Simulation summary

r2SCAN+U gives Li2GaMoO4 [P2/c] a volume of 9.4 Å³/atom.

When FeGa3 (P42/mnm) is measured, the volume is 16.12 Å³/atom (diffraction). DFT (r2SCAN) predicts that iron trigallide (FeGa3) [P2/c] has a volume of 16.8 Å³/atom.

DFT (r2SCAN) gives Sr2Cu3Co2N3 [P4/nmm] a volume of 14.8 Å³/atom.

DFT (r2SCAN) gives CaMn3GaGe [P-6m2] a volume of 18.1 Å³/atom.

hybrid DFT (HSE06) gives KLaTc2O6 [Cmmm] a volume of 12.3 Å³/atom.

r2SCAN+rVV10 predicts that LaGeP2 [P1] has a volume of 22.7 Å³/atom.

r2SCAN+U+rVV10 gives FeZrF7 [Immm] a volume of 12.6 Å³/atom.

r2SCAN+rVV10 gives SiTe2Se2 [P31] a volume of 34.4 Å³/atom.